First-principles data

compound; symmetry; system; theory; net magnetization [μB per atom]; experiment
CrN; I4/mmm; +0.75% shear strain between [110] and [001]; DFT (PBE); 0.0; -
GdSeS; P4/nmm; -; DFT (PBE); 2.3; -
Ni2CoMn; Pmmm, No. 47; -1.5% uniaxial strain along [001]; DFT (PBE); 0.0; -
SnFeCu2S4; Fmm2, No. 42; +1% uniaxial strain along [100]; PBE0; 0.0; -
In6MoTa; P4/mmm, No. 123; -; PBE+rVV10L; 0.1; -
AgNi; R-3m, No. 166; -; DFT (PBEsol); 0.1; -
Y2Mn2O7; Fd-3m; -1.5% uniaxial strain along [001]; DFT (PBEsol); 0.5; unstrained Y2Mn2O7 (Fd-3m): saturation moment per atom 0.4818 μB (powder, 5 K, magnetization versus field)
NiInF4; Pbcn, No. 60; -; PBE+U; 0.0; -